DFT results

PBEsol gives NaZnAs (#216) a volume of 20.2 Å³ per atom.

PBEsol gives hexagonal La2O3 (#164) (under an applied pressure of 7.5 GPa) a volume of 15.0 Å³ per atom. Experimentally, La2O3 (Ia-3) at ambient pressure has a volume of 18.62 Å³/atom (diffraction).

PBEsol predicts that B2 RuGa (#221) has a volume of 13.4 Å³ per atom. Experiment gives RuGa (Pm-3m) a volume of 13.64 Å³/atom (diffraction).

PET-MAD-S 1.6 (machine-learned potential) predicts that SnZnSe2 (P-4m2) has a volume of 29.3 Å³ per atom.

PBEsol gives zincblende AlP (under an applied pressure of 3 GPa) a volume of 19.8 Å³ per atom.

PET-OMat-S (machine-learned potential) predicts that rocksalt HfC ((110) in-plane biaxial strain of +1%) has a volume of 12.7 Å³ per atom.

PET-OMat-S (machine-learned potential) predicts that YScIn2N4 (#119) has a volume of 13.2 Å³ per atom.

LAK predicts that trigonal Mg3Sb2 ((0001) in-plane biaxial strain of +1.5%) has a volume of 27.5 Å³ per atom. Experimentally, unstrained Mg3Sb2 (P-3m1) has a volume of 26.18 Å³/atom (diffraction).

LDA gives ordered NiGe0.25Si0.75 (#146) a volume of 11.3 Å³ per atom.

PET-MAD-S 1.6+D3(BJ) (machine-learned potential) predicts that 2H-SnS2 (P-3m1) (-1% biaxial strain in the (0001) plane) has a volume of 22.6 Å³ per atom.

CHGNet 0.3.0 (machine-learned potential) predicts that face-centered cubic La ((001) in-plane biaxial strain of +2%) has a volume of 36.2 Å³ per atom. Experimentally, unstrained La (Fm-3m) has a volume of 37.03 Å³/atom (diffraction).

GFN1-xTB (tight binding) gives Ga2AlAs3 (#119) a volume of 23.2 Å³ per atom.